formula, symmetry, system, theory, remark, result, measured
Ba2Ti7O16, R-3, -, r²SCAN, -, V/N 11.1 A^3/atom, -
NaAl(CO3)(OH)2, Imma, -, r²SCAN, -, V/N 9.7 A^3/atom, volume = 9.84 Å³/atom (diffraction)
Cd2Si2AsP3, C2, conduction electrons, HSE06 with spin–orbit coupling, -, Seebeck coefficient at 600 K and a carrier concentration of 1e+18 cm⁻³ -472 uV/K; Seebeck coefficient at 600 K and a carrier concentration of 1e+19 cm⁻³ -281 uV/K; Seebeck coefficient at 600 K and a carrier concentration of 1e+20 cm⁻³ -141 uV/K; Seebeck coefficient at 600 K and a carrier concentration of 1e+21 cm⁻³ -64 uV/K, -
Ba3HfSn2O9, P-3m1, -, r²SCAN, -, calculated min. direct gap 3.61 eV; calculated energy gap including spin-orbit interaction 3.37 eV, -
SrLaAlS4, P21/m, -, r²SCAN, has imaginary modes; without LO-TO splitting, highest phonon wavenumber at q = 0 (without LO–TO splitting) 491 cm^-1, -
Ca3ZnMnO6, R-3c, -, r2SCAN+U, -, phonon free energy F_ph(50 K) 61 meV atom⁻¹; phonon free energy F_ph(100 K) 60 meV atom⁻¹; phonon free energy F_ph(200 K) 51 meV atom⁻¹; phonon free energy F_ph(298 K) 35 meV atom⁻¹; phonon free energy F_ph(600 K) -53 meV atom⁻¹; phonon free energy F_ph(1000 K) -226 meV atom⁻¹, -
ordered Ga0.75Al0.25N, Cm, -, r²SCAN, signs depend on the cell's orientation, SHG coefficient d31 1.64 pm/V; SHG coefficient d32 -1.40 pm/V; SHG coefficient d33 -0.90 pm/V; SHG coefficient d12 -0.89 pm/V; SHG coefficient d13 -0.34 pm/V; SHG coefficient d11 0.12 pm/V, -
CrO3, Ama2, -, r2SCAN and r2SCAN+rVV10, -, highest polar longitudinal optical phonon frequency 1106 cm^-1, -